DFT results

At the PET-MAD-S 1.6 (machine-learned potential) level, In5GaN5As (Cm, no. 8) (+1% biaxial strain in the (001) plane) shows a volume of 17 Å³ per atom.
Measurements on TiIr (P4/mmm) find a volume of 14.74 Å³/atom (diffraction). According to DFT (LDA), TiIr (Pm-3m) has a volume of 14 Å³ per atom.
At the r2SCAN+D3(BJ) level, InGa7Se5S3 (P3m1) (at 3 GPa) shows a volume of 22 Å³ per atom.
At the DFT-r2SCAN level, CaLa2RhO6 (R-3) shows a volume of 14 Å³ per atom.
At the MACE-MPA-0 (machine-learned potential) level, CaTiGe2O7 (C2, no. 5) (+1% biaxial strain in the (001) plane) shows a volume of 13 Å³ per atom.
According to PET-MAD-S 1.6 (machine-learned potential), La2Cu6In (P-3m1, no. 164) has a volume of 18 Å³ per atom.
According to DFT-PBEsol, BaTaCoO6 (P312, no. 149) (spins parallel) has a volume of 14 Å³ per atom.
According to DFT-HSE06, CaLa2Ag6 (P6/mmm) (-0.8% uniaxial strain along [11-20]) has a volume of 25 Å³ per atom.